{"compound": "AgINi2O6", "space_group": "R3", "method": "PET-OMat-S (machine-learned potential)", "remark": "not the ground state", "cell volume per atom [A^3/atom]": 12.0}
{"compound": "Cu2La2O5", "space_group": "Pbam", "system": "-1.6% biaxial strain parallel to (100)", "method": "r2SCAN meta-GGA", "cell volume per atom [A^3/atom]": 12.2, "measured": "unstrained Cu2La2O5 (Pbam): volume 12.52 Å³/atom (296 K, diffraction)"}